formula & space group & case & experiment & method & remark & result \\
\hline
BeCd4Se2Te3 & Cm & - & - & DFT-PBEsol & - & lowest zone-centre optic mode frequency (negative when imaginary) 29.93 cm-1 \\
WCu$_{5}$Al$_{4}$ & P4/mmm & - & - & SevenNet-l3i5 (machine-learned potential) & doubtful: it relaxed to a cell whose proportions differ from the given one's by over 8% & Hill-averaged shear modulus G$_{H}$ 19.38 GPa; Hill Young's modulus E$_{H}$ 55.39 GPa; elastic stiffness constant C$_{11}$ 151.0 GPa; elastic stiffness constant C$_{12}$ 108.3 GPa; elastic stiffness constant C$_{13}$ 130.4 GPa; elastic stiffness constant C$_{33}$ 141.0 GPa \\
BaMgO2 & Cmcm & - & - & DFT-PBEsol & - & conduction-band effective mass 0.55 m₀ \\
ordered Zn$_{0.5}$Hg$_{0.5}$Te & P3m1 & (11$\bar{2}$0) plane strained biaxially by +3% & - & WC & - & ΔE vs. the undeformed cell 12.84 meV per atom; mean biaxial stress (tension positive) 2.148 GPa \\
TiGaO$_{3}$ & R$\bar{3}$ & - & - & PBEsol+DMFT & - & max. long-lived d moment (PM state) 0.612 μ_B; largest instantaneous d-shell moment m$_{inst}$ 1.348 μ_B; quasiparticle mass renormalisation 2.228 \\
KBiS2 & P-3m1 & - & KBiS2 (alloy, Fm-3m): band gap = 1.23 eV (diffuse reflectance) & revPBE0 & - & computed smallest valence-to-conduction band gap at the same k-point 3.126 eV; median optical excitation energy 5.432 eV \\
Sn$_{2}$Si$_{3}$C$_{4}$Ge & P3m1 & +0.5% uniaxial deformation along [11$\bar{2}$0] & - & PET-MAD-S 1.6 (machine-learned potential) & without LO-TO splitting & top zone-centre optical mode 862 cm-1 \\
Ag$_{2}$AuTlTiS$_{4}$ & P$\bar{4}$2m & - & - & DFT-r2SCAN & - & average volume per atom 25.6 Å^3/atom \\
NaAu$_{2}$AlF$_{6}$ & R$\bar{3}$ & in the NaAg$_{2}$AlF$_{6}$ lattice & - & DFT-PBEsol & - & computed E$_{gap}$ 0.63 eV \\
B$_{3}$PAsSb & P3m1 & - & - & N12 & - & hole conductivity effective mass (directional harmonic mean) 0.267 m₀; Hill-averaged shear modulus G$_{H}$ 119.2 GPa; Hill Young's modulus E$_{H}$ 275.3 GPa; elastic stiffness constant C$_{11}$ 298.0 GPa; elastic stiffness constant C$_{12}$ 52.19 GPa \\
In$_{2}$Sb & P6$_{3}$/mmc & in the In$_{2}$Bi lattice & - & MACE-MPA-0 (machine-learned potential) & - & lowest zone-centre optic mode frequency (negative when imaginary) -27.94 cm-1 \\
LaAlOTe$_{2}$ & Pca2$_{1}$ & - & - & MACE-MPA-0 (machine-learned potential) & - & Hill-averaged shear modulus G$_{H}$ 18.39 GPa; Hill Young's modulus E$_{H}$ 48.21 GPa; maximum zone-centre vibrational frequency of the computational cell 464.2 cm-1; Poisson's ratio (Voigt–Reuss–Hill average) 0.311; longitudinal sound velocity v$_{l}$ (polycrystalline) 3.412 km s⁻¹; aggregate shear-wave velocity V$_{S}$ 1.788 km s⁻¹ \\